Simulation summary

| Formula | Space group | System | Method | Remark | Result | expt. |
|---|---|---|---|---|---|---|
| tetragonal PbTiO3 | P4mm | -1% biaxial strain in the (001) plane | PET-OMat-S (machine-learned potential) | doubtful: it relaxed to a cell whose proportions differ from the given one's by over 8% | volume 14.0 Å³/atom | unstrained PbTiO3 (P4mm): volume = 12.62 Å³/atom (298 K, diffraction) |
| gamma-CuI | F-43m | -2% biaxial strain in the (111) plane | GFN1-xTB (tight binding) | - | hole mass (harmonic mean over directions) 0.840 m_e; energy relative to the unstrained cell 6.852 meV/atom; mean in-plane stress, positive in tension -1.836 GPa | unstrained CuI (F-43m): hole mass = 1.4 m_e (from emission band temperature shift, exciton-electron collision emission) |